1. ZrTa7Si8 (Amm2): DFT (r2SCAN) (remark: doubtful: it includes the strain energy of another functional's geometry) E_f -0.3 eV/atom
2. TiCd (P4/nmm): MACE-MPA-0 (machine-learned potential) mean atomic volume 19 Å³/atom; vs experiment: volume 18.88 Å³/atom (diffraction)